First-principles data

When ordered RbK₀.₅Na₀.₅O (#72) is calculated with r2SCAN+rVV10, the volume is 19.7 Å³ per atom.
When Ba1 H3 Pd1 (#140) is calculated with DFT-r2SCAN, the volume is 13.2 Å³ per atom.
We ran DFT-r2SCAN on Cl3 Li6 P1 (#156) and found that its volume is 18.8 Å³ per atom.
When C1 Hf1 Ru3 (#221) is calculated with DFT-PBEsol, the volume is 13.2 Å³ per atom.
When In13N3 (P3m1) is calculated with r2SCAN+rVV10, the volume is 22.3 Å³ per atom.
When Cu2ZrBr6 (P-3) is calculated with r2SCAN+rVV10, the volume is 26.8 Å³ per atom.
We ran r2SCAN+rVV10 on As1 Ga1 O4 (#20) and found that its volume is 14.0 Å³ per atom. Measurements on As1 Ga1 O4 (P3121) find a volume of 13.61 Å³/atom (173 K, diffraction).
When B1 N1 (#71) is calculated with r2SCAN+D4, the volume is 6.9 Å³ per atom. In the lab, B1 N1 (F-43m) shows a volume of 5.91 Å³/atom (diffraction).
We ran DFT-PBEsol on Ca1 Sr1 Tl1 (#62) and found that its volume is 34.6 Å³ per atom.
When AcOI (P4/nmm) is calculated with r2SCAN+rVV10, the volume is 27.8 Å³ per atom.
When Co1 Sc1 Zr1 (#69) is calculated with DFT-r2SCAN, the volume is 18.8 Å³ per atom.
We ran DFT-r2SCAN on LuAlB4 (Pbam) and found that its volume is 9.8 Å³ per atom. In experiments on it, the volume is 9.88 Å³/atom (299 K, diffraction).